Computed values

PBEsol predicts that Pb2TeO5 (C2/m) has a m_e* of 0.61 m0.

r2SCAN+rVV10 predicts that Sn substituting for Sb in Bi2Sb2S3 (R-3m) (1 in 8) has an energy of substitution of 0.59 eV.

PBEsol gives the (001) surface of Cl3TlZn (C2/m) (9.7 Å film) a theoretical smallest valence-to-conduction band gap at the same k-point of 4.048 eV.

OFR2 gives the point defect Hf_{Zr} in Al5Ni2Zr (C2/m) (1 in 4) (remark: doubtful: it includes the strain energy of another functional's geometry) an energy of substitution of 0.38 eV.

r2SCAN+rVV10+SOC gives CaH4Pt (Immm) an atomic volume of 10.6 Å3/atom.

GW (G0W0 from r2SCAN) gives La4Ti3O12 (R-3) a theoretical width of the largest electronic gap close to E_F of 4.878 eV and a theoretical gap between the highest occupied and lowest unoccupied levels of 4.878 eV. Measurements on it find a band gap of 3.95 eV (powder, diffuse reflectance onset).

PBEsol gives Y4N2S2Se (C2/m) an E_form of -1.97 eV/atom.

r2SCAN gives Ba2MoS4 (I4/mmm) a unit cell dimension a of 4.674 Å, a unit cell dimension c of 16.09 Å, a mass per unit volume of 4.712 g cm⁻³, a nearest-neighbor distance averaged over all atoms of 2.630 Å and a mean S NN distance of 2.466 Å.

r2SCAN gives the point defect v_{Cd}^{0} (site 5 of 6) in Cd6SSe3Te2 (Pm) (24-atom cell) a mean outward NN displacement Δr around the defect of -0.132 Å and a maximum host-atom displacement of 0.191 Å.

r2SCAN+D4 predicts that P substituting for O in Cs2RbOCl (Cmcm) (1 in 6) has a cell spin magnetic moment of 1 μB and a maximum spin magnetic moment on a single atom of 0.734 μB.

HSE06 gives Cd2HgS3 (P1) a theoretical width of the largest electronic gap close to E_F of 1.485 eV and a theoretical gap between the highest occupied and lowest unoccupied levels of 1.485 eV.

PBEsol gives Mg2In5Bi (Pbam) a unit cell dimension a of 6.765 Å, a lattice constant b of 13.15 Å, a unit cell dimension c of 4.478 Å, a mass per unit volume of 6.935 g cm⁻³, a nearest-neighbor distance averaged over all atoms of 3.193 Å and a separation of the closest pair of atoms of 3.187 Å.

r2SCAN gives a neutral Nb vacancy in LuSi2NbO8 (I-4) (48-atom cell) a cell spin magnetic moment of 5 μB and a maximum spin magnetic moment on a single atom of 0.456 μB.

HSE12 gives Pt6Ag5 (C2/m) a density of states N(E) averaged over approximately E_F ± 0.4 eV of 0.402 states/eV per atom.

HSE06 gives C3Hf8N3 (P-1) a density of states N(E) averaged over approximately E_F ± 0.4 eV of 0.372 states/eV per atom.

r2SCAN gives Ge2O8SiSn (P2/m) a hole conductivity effective mass (directional harmonic mean) of 1.413 m0 and a maximum zone-centre vibrational frequency of the computational cell of 876.1 1/cm.

N12 predicts that the point defect Bi_{Se} in HgMgSe4Zn2 (I-42m) (1 in 16) (remark: doubtful) has a cell spin magnetic moment of 0.334 μB and a maximum spin magnetic moment on a single atom of 0.091 μB.

AM05 predicts that the (100) surface of Ni3Pt4Sn (I4/mmm) (7.8 Å film) has a density of states N(E) averaged over approximately E_F ± 0.2 eV of 1.399 states/eV per atom, an electron spin polarization in an energy window around E_F of -39.66 % and a maximum spin magnetic moment on a single atom of 0.587 μB.

r2SCAN gives the point defect Cd_{Ca} in C2CaCoFe (I-4m2) (1 in 5) a density of states N(E) averaged over approximately E_F ± 0.4 eV of 0.389 states/eV per atom.

r2SCAN gives CaLa2O2RhS4 (P-1) a mean S NN distance of 2.382 Å.

r2SCAN+rVV10 gives 1T-NbS2 a density of states N(E) averaged over approximately E_F ± 0.4 eV of 0.516 states/eV per atom.

PBEsol predicts that the (10-10) surface of Ba2SrAu6 (P6/mmm) (21.4 Å film) has a density of states N(E) averaged over approximately E_F ± 0.2 eV of 0.311 states/eV per atom.

PBEsol gives the point defect v_{Ag}^{0} in AgAl7 (P4/mmm) (32-atom cell, Al-rich) a formation energy E_f of 0.72 eV.

PBEsol predicts that the (001) surface of Mg3MoN3 (Cmcm) (8.9 Å film) has a density of states N(E) averaged over approximately E_F ± 0.2 eV of 0.265 states/eV per atom.